Computed values

Q: What does optB86b-vdW give for GaAu$_4$La$_2$Si$_3$ (P$\bar{4}$m2, tetragonal)?
A: The mean density of states in a window of roughly ±0.4 eV centred on E$_F$ is 0.374 states/eV per atom.

Task: estimate the r2SCAN+D3(BJ)-ATM result for the AlZn$_2$Y$_4$Mg(10$\bar{1}$0) surface (R$\bar{3}$m, rhombohedral) (7.3 Å film).
Answer: E$_{surf}$ 1.36 J/m^2

Task: estimate the PBEsol+DMFT result for RuPdO4 (Cmmm).
Answer: maximum long-time d-shell magnetic moment in the paramagnetic phase 1.588 μ_B and largest instantaneous d-shell moment m$_{inst}$ 2.125 μ_B

Q: What does hybrid DFT (HSE06) give for the Sn$_3$InPt$_2$Sr$_2$(010) surface (Cm, monoclinic) (4.4 Å film) (remark: doubtful)?
A: The mean density of states in a window of roughly ±0.2 eV centred on E$_F$ is 0.391 states/eV per atom.

Q: What does DFT-LDA give for Ga$_{In}$ (site 3 of 4) in Sn$_3$In$_4$O$_{12}$ (P1, triclinic) (1 in 8) (remark: doubtful: it includes the strain energy of another functional's geometry)?
A: The substitutional energy is -0.36 eV.

Q: What does hybrid DFT (HSE06) give for the Pd$_2$SrSb$_2$(100) surface (P4/nmm, tetragonal) (6.9 Å film)?
A: The WF is 4.05 eV.

Task: estimate the PET-MAD-S 1.6 (machine-learned potential) result for Nb$_2$TiC$_2$ (C2/c, monoclinic).
Answer: E$_{form}$ -0.75 eV per atom

Task: estimate the hybrid DFT (HSE06) result for Bi$_3$SbTe$_2$ (C2/c, monoclinic).
Answer: theoretical bandgap energy 0.00 eV

Q: What does DFT (r2SCAN) give for the NiCdF$_4$(100) surface (Cmmm, orthorhombic) (10.4 Å film)?
A: The electron affinity χ is 5.77 eV.

Q: What does DFT (r2SCAN) give for the (101) surface of SrCoZnP (P4/nmm) (7.0 Å film)?
A: The mean density of states in a window of roughly ±0.2 eV centred on E$_F$ is 0.418 states/eV per atom and the largest atomic spin magnetic moment is 0.000 μ_B.

Q: What does DFT (r2SCAN) give for VZrO$_4$ (C2/m, monoclinic)?
A: The largest atomic spin magnetic moment is 0.794 μ_B.

Task: estimate the DFT (r2SCAN) result for Ge substituting for Si (site 3 of 3) in PtPdSi (Pm) (1 in 12).
Answer: substitutional energy 0.84 eV

Q: What does r2SCAN-L give for Ga$_4$Al$_4$Ti$_4$CdLi$_3$ (Fmm2, orthorhombic) (remark: doubtful: it includes the strain energy of another functional's geometry)?
A: The E$_{form}$ is -0.31 eV per atom.

Task: estimate the DFT (r2SCAN) result for Pt5Se8Te2 (P-1).
Answer: mean density of states in a window of roughly ±0.4 eV centred on E$_F$ 0.263 states/eV per atom

Task: estimate the DFT (r2SCAN) result for Rh$_4$Ru (R$\bar{3}$m, rhombohedral).
Answer: V/N 13.7 Å³/atom

Q: What does DFT (r2SCAN) give for CdMgHg$_8$Se$_8$Te$_2$ (C2, monoclinic)?
A: The V/N is 30.5 Å³/atom.

Task: estimate the N12 result for HfCo$_2$SiGe (Cmcm, orthorhombic).
Answer: mean density of states in a window of roughly ±0.4 eV centred on E$_F$ 0.617 states/eV per atom and mixing energy relative to Co$_2$HfSi$_2$ and Co$_2$HfGe$_2$ in the I4/mmm structure 0.862 meV/atom

Task: estimate the DFT (r2SCAN) result for Pt$_4$Rh$_3$ (Fmmm, orthorhombic).
Answer: V/N 14.6 Å³/atom

Q: What does DD-RSH-CAM give for Al$_3$GaB$_2$P$_6$ (C2, monoclinic)?
A: The theoretical widest DOS gap near the Fermi level E$_F$ is 1.655 eV and the theoretical energy gap between occupied and unoccupied states is 1.655 eV.

Q: What does optB88-vdW give for the (010) surface of Sr2CaGa2Ge2 (Immm) (11.6 Å film) (remark: doubtful: it includes the strain energy of another functional's geometry)?
A: The E$_{surf}$ is 0.96 J/m^2.

Task: estimate the rVV10 result for Sn$_{Bi}$ in Bi$_2$SrO$_4$ (R$\bar{3}$m, rhombohedral) (1 in 8).
Answer: substitutional energy -0.05 eV

Task: estimate the hybrid DFT (HSE06) result for the (001) surface of HfTa4C5 (I4/m) (6.7 Å film).
Answer: WF 3.19 eV

Task: estimate the DFT-LDA result for Cd$_{Te}^{×}$ (site 5 of 5) in Zn$_3$Cd$_3$SeTe$_5$ (P3m1, trigonal) (36-atom cell, from the pure elements) (remark: doubtful: it includes the strain energy of another functional's geometry).
Answer: energy of formation 2.70 eV

Task: estimate the DFT (r2SCAN) result for MnRuCoSi (F-43m).
Answer: mean density of states in a window of roughly ±0.4 eV centred on E$_F$ 0.548 states/eV per atom, degree of spin polarisation around E$_F$ 73.66 % and largest atomic spin magnetic moment 3.170 μ_B

Task: estimate the DFT (r2SCAN) result for Sr4IrO6 (R-3c).
Answer: largest atomic spin magnetic moment 0.517 μ_B

Q: What does DFT (r2SCAN) give for the AlAu$_2$Pd$_3$(010) surface (Cmmm, orthorhombic) (12.4 Å film)?
A: The mean nearest-neighbour distance is 2.660 Å, the slab thickness between the outermost nuclei is 10.58 Å and the min. internuclear distance is 2.592 Å.

Task: estimate the PET-MAD-S 1.6 (machine-learned potential) result for Te$_{Ti}^{×}$ in TiZrSe$_3$Te (P3m1, trigonal) (54-atom cell, from the pure elements) (remark: doubtful: it includes the strain energy of another functional's geometry).
Answer: energy of formation 3.77 eV

Task: estimate the vdW-DF-C09 result for F$_{O}$ (2-fold site) in VBaO$_3$Cl (Pnma, orthorhombic) (1 in 24) (remark: doubtful).
Answer: theoretical widest DOS gap near the Fermi level E$_F$ 2.223 eV

Q: What does DFT (PBEsol) give for PbCsI$_2$Br (Cmc2$_1$, orthorhombic)?
A: The V/N is 41.7 Å³/atom.
In the lab, PbCsI2Br (P21/m) shows a volume of 48.16 Å³/atom (295 K, diffraction).

Task: estimate the HSE12s result for the Al$_3$RhRu$_2$(10$\bar{1}$0) surface (P$\bar{3}$m1, trigonal) (18.2 Å film).
Answer: mean density of states in a window of roughly ±0.2 eV centred on E$_F$ 0.278 states/eV per atom

Task: estimate the DFT (PBEsol) result for the Zn$_2$HfMg(110) surface (Fm$\bar{3}$m, cubic) (4.6 Å film).
Answer: WF 3.86 eV

Q: What does DFT (r2SCAN) give for Ta$_{Y}$ in AlB2-type yttrium diboride (P6/mmm, hexagonal) (1 in 8)?
A: The reflectivity R(λ = 589 nm) is 35.26 %, the refractive index at 589 nm is 2.995, the imaginary part of the refractive index at 589 nm is 1.596, the refractive index at 193 nm is 2.265 and the imaginary part of the refractive index at 193 nm is 1.628.